Calculated properties

compound & symmetry & system & functional & V/N [Å3/atom] & experiment \\
\hline
LaCuO$_2$ & P6$_3$/mmc & +1% biaxial strain parallel to (0001) & r²SCAN & 18.3 & unstrained LaCuO2 (R-3m): volume 18.10 Å³/atom (diffraction) \\